Calculated properties

RuSb$_{4}$ in C2/m
functional: r2SCAN
remark: without scattering by electrons; metallic, and in good metals electrons carry most of the heat; the lattice part leaves out scattering by electrons, so may be too high
r2SCAN phonon thermal conductivity in the a direction at 300 K from Boltzmann transport theory: 13.83 W/(m·K)
component of the lattice thermal conductivity tensor along b at 300 K (DFT-r2SCAN, BTE): 15.46 W/(m·K)
lattice contribution to the c-axis thermal conductivity at 300 K from Boltzmann transport theory at the r2SCAN level: 10.82 W/(m·K)
isotopically pure average lattice thermal conductivity at 300 K (r2SCAN, BTE): 13.88 W/(m·K)
lattice thermal conductivity along the most conductive direction at 300 K (BTE, r2SCAN): 15.46 W/(m·K)

HfO$_{6}$Si$_{2}$ in C2/c
functional: r2SCAN
mean atomic volume: 12.7 Å3/atom

Ba$_{2}$MgWO$_{6}$ (barium magnesium tungstate) in Fm$\bar{3}$m
functional: a learned potential, at 300 K with vibrations, on a structure that the potential relaxed and DFT didn't
V(300 K) from an ML potential including phonons: 13.29 Å3/atom
observed: volume 13.35 Å³/atom (diffraction)

Ag$_{2}$GaSe$_{4}$Tl in I$\bar{4}$
functional: r2SCAN+rVV10
shear modulus: 12 GPa
Young modulus: 34 GPa

FeZn in P4/mmm
functional: r2SCAN
largest atom-resolved magnetic moment: 2.73 μB
saturation magnetisation μ_0M_s: 1.17 T
Fermi-level spin polarization magnitude: 38 %
energy of the lowest non-ferromagnetic order relative to the ferromagnetic state: 49 meV per magnetic atom

ZnCo2S4 in Fd-3m
functional: r2SCAN
formation energy from the elements: -0.65 eV per atom

defect chalcopyrite CdAl2S4 in I-4, (211) surface
functional: r2SCAN+rVV10
surface energy γ: 0.81 J m⁻²

ordered In$_{0.5}$Ga$_{0.5}$Bi in I$\bar{4}$2d
functional: r2SCAN+rVV10
⟨σ$_{abs}$⟩/V over the 400–700 nm band for a small sphere in H₂O: 10.8 μm² per μm³

Ba6ThO8 in Fm-3m
functional: Boltzmann equation in r2SCAN
wave-like tunneling fraction of the lattice thermal conductivity at 300 K from the Boltzmann transport equation with r2SCAN: 23.78 %
ratio of maximum to minimum directional lattice thermal conductivity at 300 K from the Boltzmann transport equation with the r2SCAN functional: 1.00
lattice thermal conductivity along the least conductive direction at 300 K (r2SCAN): 1.60 W/(m·K)
r2SCAN Boltzmann-equation mean phonon linewidth relative to frequency at 300 K: 7.89 %
Tr(κ$_{L}$)/3 at 300 K from DFT (r2SCAN) and the Boltzmann transport equation: 1.60 W/(m·K)

ScHf6N8 in Fm-3m
functional: Eliashberg theory (on r2SCAN's linear response, with PBEsol's spin-orbit correction)
product λ⟨ω²⟩ of EPC constant and mean square phonon frequency in r2SCAN, with any SOC correction: 839 meV²
logarithmic average phonon frequency ω$_{log}$ in r2SCAN, including any spin-orbit correction: 31.3 meV

Pt$_{2}$Sn$_{3}$ in P6$_{3}$/mmc, gap: HSE06, wavelength: 193, period: 100, width: 30, height: 150
functional: Meep, on r2SCAN
wire grid polarizer contrast ratio at 193 nm: 17.3 dB
pass-axis transmittance of the wire grid at 193 nm: 29 %

ordered TlTe$_{0.75}$Se$_{0.25}$ in I4/mcm
functional: r2SCAN+rVV10
magnetic moment: 0.00 Bohr magnetons per atom

ordered Cd$_{0.75}$Zn$_{0.25}$O in Cmmm
functional: r2SCAN
magnetic moment: 0.00 Bohr magnetons per atom

gasparite-(La) (lanthanum arsenate)
functional: r2SCAN
mean atomic volume: 13.9 Å3/atom

NbTe$_{5}$ in Cmcm
functional: r2SCAN, from the optical spectrum
ħω_p (Drude): 3.48 eV

CuFeO$_{3}$ in P2/m
functional: r2SCAN+U
magnetic moment: 0.00 Bohr magnetons per atom

Se$_{4}$Sn$_{3}$Sr in Pm
functional: r2SCAN
formation energy from the elements: -0.90 eV per atom

Ni$_{34}$O$_{40}$Ti$_{3}$ in I4/mmm
functional: r2SCAN+U
mean free path at which the normalized cumulative κ$_{ph}$ reaches 0.5 at 300 K in r²SCAN+U BTE calculations: 153.5 nm
r2SCAN+U BTE 4ph share of heat-carrying phonon scattering at T = 300 K: 4.5 %

Bi4As3S in Pm
functional: PBEsol
magnetic moment: 0.00 Bohr magnetons per atom

Fe2GeO4 in Fd-3m
functional: PBEsol+DMFT at 600 K with no U on the anions, paramagnetic, at long wavelengths
DMFT refractive index n in the long-wavelength limit: 2.08

AlAs (aluminum arsenide)
functional: HSE06, on the structure from r2SCAN+rVV10
high-frequency dielectric constant (HSE06): 8.13
observed: electronic permittivity 8.16

SiSe (silicon monoselenide) in Cmc2$_{1}$
functional: r2SCAN+D4
bulk modulus K: 28 GPa

Heusler InNi$_{2}$Ti, (311) facet, no spin
functional: r2SCAN
workfunction: 4.11 eV

CrMg$_{2}$S$_{8}$Y$_{3}$ in R$\bar{3}$m
functional: HSE06
calculated minimum vertical gap between the valence and conduction bands: 2.47 eV